Calculated properties

crystal	symmetry	system	lab value	theory	remark	result
Ca2Rh2Al	Immm, No. 71	-	-	DFT (r2SCAN)	-	enthalpy of formation -0.7 eV atom⁻¹
Fe7Ir	Im-3m	(411) surface	-	DFT (r2SCAN)	-	surface energy per unit area 2.6 J m⁻²
(105) Ti3Al2 surface	I4/mmm, No. 139	-	-	DFT (r2SCAN)	-	work function 4.2 eV
(21-31) TlSbF6 surface	R-3, No. 148	-	-	r²SCAN+rVV10	-	surface energy per unit area 0.3 J m⁻²
CaAs2O6	P-31m	-	-	PBE0	-	clamped-ion dielectric permittivity ε(∞) 3.19; lowest optical phonon frequency at Γ 189 cm⁻¹; maximum zone-center phonon frequency with LO-TO splitting 808 cm⁻¹
Al5Te4Se4	F-43m, No. 216	-	-	DFT (r2SCAN)	-	enthalpy of formation -0.6 eV atom⁻¹
DyHCl2	P21/m, No. 11	-	-	hybrid DFT (HSE06)	4f levels left out	calculated direct gap Eg^dir 4.46 eV; calculated band gap including spin-orbit coupling 4.32 eV
ScMg2Ge2	P-3m1	-	-	DFT (r2SCAN)	-	Fermi velocity (RMS average) 6.66 10⁵ m/s; unscreened plasma frequency along a 4.34 eV; b-axis plasma frequency 4.34 eV; c-axis plasma frequency 4.70 eV
BaZnO2	P3121, No. 152	-	-	TASK	-	calculated Eg^dir − Eg (TASK) 0.02 eV
(110) Th2Pd surface	I4/mcm, No. 140	-	-	DFT (r2SCAN)	-	surface energy per unit area 1.4 J m⁻²
(112) NiPdSn4 surface	P4/mmm, No. 123	non-spin-polarized	-	DFT (r2SCAN)	-	surface energy per unit area 0.7 J m⁻²
quartz (SiO2)	P3221, No. 154	-	formation enthalpy = -910.6 kJ/mol (298.15 K, CODATA key value)	DFT (r2SCAN)	-	enthalpy of formation -3.0 eV atom⁻¹
ε-W2C	-	-	-	the bands' velocities (r²SCAN, with PBEsol's spin-orbit correction)	-	r²SCAN intraband plasma frequency with spin-orbit coupling correction, if any 4.50 eV
CdSiN2	Pna21	-	-	r²SCAN+rVV10	-	enthalpy of formation -0.8 eV atom⁻¹
Lu(SeO3)F	P-1, No. 2	-	-	DFT (r2SCAN)	-	shear modulus of elasticity 29 GPa; modulus of elasticity in tension 70 GPa
(131) Hf3GaO surface	Cmcm, No. 63	-	-	DFT (r2SCAN)	-	surface energy per unit area 1.9 J m⁻²
CrV2Te4	Cm, No. 8	-	-	DFT (r2SCAN)	-	shear modulus of elasticity 35 GPa; modulus of elasticity in tension 86 GPa
PuNiIn5	P4/mmm, No. 123	-	-	DFT (r2SCAN)	-	total magnetic moment per atom 0.0 μ_B/atom
AgAl3As2Te2	P-4m2	temperature: 300	-	Boltzmann equation in PBEsol	-	average lattice thermal conductivity at room temperature from the Boltzmann transport equation (PBEsol) 3.07 W/m-K; lattice thermal conductivity along the least conductive direction at room temperature (BTE, PBEsol) 1.32 W/m-K; PBEsol-BTE phonon thermal conductivity anisotropy factor (maximum/minimum) at room temperature 2.98; PBEsol-BTE average phonon linewidth normalized by frequency at room temperature 2.00 %; fraction of lattice thermal conductivity due to wave-like tunneling at room temperature from the Boltzmann transport equation with PBEsol 3.00 %
Ta8Ir	I4/mmm, No. 139	-	-	optB86b-vdW	-	mean atomic volume 17 A^3/atom
LiNb8O10	I41/amd	-	-	r²SCANh	-	enthalpy of formation -2.3 eV atom⁻¹
ZrSe3	P21/m, No. 11	-	-	PBEsol, with HSE06's band energies	-	relative contribution of acoustic modes to the resistivity of holes, to the nearest 5% 5 %; τm (holes) 22 fs; μp along the axis of maximum hole mobility, from full matrix elements 150 cm²/(V s); p-type Seebeck coefficient magnitude predicted by that model for 10¹⁸ carriers/cm³ 450 μV/K; hole DOS effective mass from the HSE06 band structure 1.03 mₑ; weighted hole mobility μ(m*_DOS/me)^(3/2) 68 cm²/(V s)
Cu2ZnSiTe4	I-4, No. 82	-	-	DFT (r2SCAN)	without LO-TO splitting	highest optical phonon frequency at Γ 333 cm⁻¹
MnPdTeO6	P-31c	-	-	PBEsol+DMFT at 600 K with no U on the anions, paramagnetic, at long wavelengths	-	long-wavelength refractive index from DMFT 2.70
Ta2O2(Se2O5)(SeO3)2	Pc	(011) surface	-	r²SCAN+rVV10	-	surface energy per unit area 0.8 J m⁻²
Cu2MgSiSeS3	Cm	-	-	hybrid DFT (HSE06)	-	mean atomic volume 20 A^3/atom
Mo4N3	Imm2, No. 44	-	-	DFT (r2SCAN)	-	theoretical density 9.31 g/cm3; energy relative to competing phases 4 meV per atom; cohesive energy 5.73 eV atom⁻¹; DOS(EF) 0.41 per eV per atom
La3SnS6	Cm, No. 8	-	-	r²SCAN+rVV10	-	shear modulus of elasticity 20 GPa; modulus of elasticity in tension 54 GPa
(11-20) ErBiO3 surface	R3c, No. 161	-	-	DFT (r2SCAN)	perhaps lowered by a distortion	surface energy per unit area 0.9 J m⁻²
Ti3Se2S4	P3m1, No. 156	-	-	r²SCAN+D4	-	total magnetic moment per atom 0.0 μ_B/atom
Ca3Zr2O7	I4/mmm, No. 139	-	-	DFT (r2SCAN)	-	theoretical density 4.06 g/cm3; energy relative to competing phases 177 meV per atom; cohesive energy 6.49 eV atom⁻¹
ordered TiSb0.5P0.5	P63/mmc, No. 194	-	-	DFT (PBEsol)	-	mean atomic volume 17 A^3/atom